Simulation summary

orthorhombic Sn2Zn3Cu (Pmm2, orthorhombic) / PBE+SOC (remark: doubtful: it includes the strain energy of another functional's geometry) / formation energy: 0.1 eV/atom
MgZnTe2 (R3m) / PET-OMAD-S (machine-learned potential) / shear modulus (Hill average): 15.49 GPa / Young's modulus (Hill average): 41.21 GPa / elastic constant C11: 64.13 GPa / elastic constant C12: 29.04 GPa / elastic constant C13: 26.48 GPa / elastic constant C33: 72.18 GPa
Ga5Al3Se8 (P3m1) / PET-OMAD-S+D3(BJ) (machine-learned potential) / volume: 23 Å³/atom
BiSnSbTe4, atomically thin sheet / PET-OMAD-S (machine-learned potential) / lowest optical phonon at the zone centre (negative if imaginary): 28.48 cm⁻¹
tetragonal Al2RuCo (P4/mmm, tetragonal), +1.5% strain applied along the [001] axis / r2SCAN / density of states within about 0.2 eV of the Fermi level: 0.448 states/eV per atom / mean Fermi velocity: 4.744 10⁵ m/s
CoNi3O4 (Cmmm) / r²SCAN+rVV10 / net magnetic moment: 1.1 μB/atom
cubic Co7Fe9 (Pm-3m, cubic), -2.4% strain applied along the [110] axis / MEAM (force field) / energy relative to the unstrained cell: 4.055 meV/atom / uniaxial stress, positive in tension: -4.378 GPa
WSeTe, atomically thin sheet, uniaxial strain of +1.5% parallel to the shortest primitive vector / r2SCAN / density of states within about 0.2 eV of the Fermi level: 0.196 states/eV per atom
tetragonal TiHfPbCaO6 (I-4, tetragonal), biaxial ε∥ = -2%, (110) plane / PBE / energy relative to the unstrained cell: 12.24 meV/atom / mean in-plane stress, positive in tension: -7.699 GPa
monoclinic ordered Sr0.5Ca0.5Ag2O2 (C2, monoclinic) / PBEsol (remark: doubtful: it relaxed to a cell whose proportions differ from the given one's by over 8%) / calculated smallest direct gap: 1.408 eV
tetragonal ordered Hf0.25Zr0.5Ti0.25O2 (P-42m, tetragonal) / WC / volume: 11 Å³/atom
Al6N5Sb (P3m1) / SevenNet-0 (machine-learned potential) / volume: 13 Å³/atom
romarchite (SnO), (001) in-plane biaxial strain of +1.6%, no out-of-plane cell relaxation / PBE+D3(BJ) / mean distance to the nearest neighbour: 2.260 Å / shortest distance from Sn to its first shell of neighbours: 2.260 Å / longest distance from Sn to its first shell of neighbours: 2.260 Å
tetragonal RuSrO3 (I4/mcm, tetragonal), (001) in-plane biaxial strain of +1%, no out-of-plane cell relaxation / PBEsol / density of states within about 0.2 eV of the Fermi level: 0.551 states/eV per atom / spin polarisation near the Fermi level: -19.87 % / largest spin moment on one atom: 0.867 μB / energy relative to the unstrained cell: 2.983 meV/atom / mean in-plane stress, positive in tension: 3.905 GPa; vs lab value: unstrained RuSrO3 (Pnma): ordered moment = 1.4 μB (for Ru, neutron powder diffraction)
inverse perovskite Ba3PbO (Pm-3m) / MACE-MPA-0 (machine-learned potential) / shear modulus (Hill average): 20.26 GPa / Young's modulus (Hill average): 50.84 GPa / elastic constant C11: 61.14 GPa / elastic constant C12: 21.27 GPa / elastic constant C44: 20.48 GPa / Poisson's ratio (Hill average): 0.255
TaNbW2Mo2 (Amm2), +1% uniaxial strain along [010] / PBEsol / longest distance from Ta to its first shell of neighbours: 2.780 Å / mean transverse strain: -0.311 %
tetragonal ordered Hf0.5Zr0.5O2 (P-4m2, tetragonal) / r2SCAN / mean electron effective mass: 0.89 m_e
ordered VSe1.5Te0.5, atomically thin sheet, +1.2% in-plane biaxial strain / r2SCAN (remark: doubtful: the k-points may have missed a band edge, or a crossing of bands) / electron affinity: 5.0 eV
orthorhombic CrWSr2O6 (Fmmm, orthorhombic) / PBE+U / largest spin moment on one atom: 2.830 μB
monoclinic ordered W0.5Mo0.5S1.75Se0.25 (Cm, monoclinic), biaxial ε∥ = +1.2%, (100) plane / PET-OMat-S+D3(BJ) (machine-learned potential) / volume: 18 Å³/atom
Sn3Ge3N8 (C2), +1% uniaxial strain along [100], other dimensions held / HSE06@PBE / calculated band gap: 1.8 eV
orthorhombic ordered In0.5Al0.5Sb (Pmc2_1, orthorhombic) / HSE06@PBE / calculated band gap: 1.2 eV
monoclinic ordered Si0.5Ge2.5N4 (Pm, monoclinic) / HSEsol / calculated smallest direct gap: 4.065 eV
cubic CrKH3 (Pm-3m, cubic) / PBEsol / net magnetic moment: 0.8 μB/atom
ScTe (F-43m) / PBEsol / density of states within about 0.2 eV of the Fermi level: 0.872 states/eV per atom / mean Fermi velocity: 3.410 10⁵ m/s / energy relative to the NiAs type structure: 492.9 meV/atom
Ca3PbF8 (P4/mmm), +3.6% shear strain between [110] and [001] / PBE / hole mass (harmonic mean over directions): 3.106 m_e / energy relative to the unstrained cell: 1.506 meV/atom / shear stress: 0.901 GPa
B1 KCl / HSE06@PBE / calculated band gap: 6.5 eV; vs lab value: band gap = 8.5 eV (rock-salt, approximate)
Ba2RuSnO6 (P4/mmm), +1% uniaxial strain along [100] / PET-OMat-S (machine-learned potential) / energy relative to the unstrained cell: 0.874 meV/atom / uniaxial stress, positive in tension: 1.976 GPa
tetragonal rutile VO2 / PBE / net magnetic moment: 0.3 μB/atom
K2GeWF12 (Cmmm) / PBE0@PBE / calculated smallest direct gap: 5.111 eV
spinel Ga2ZnO4 (Fd-3m, cubic) / PBE0@PBE / calculated smallest direct gap: 5.180 eV
tetragonal ordered Cd0.5Hg0.5Se (P-4m2, tetragonal), biaxial ε∥ = -3%, (001) plane / PET-OMat-S (machine-learned potential) (remark: without LO-TO splitting) / highest zone-center phonon frequency: 167 cm-1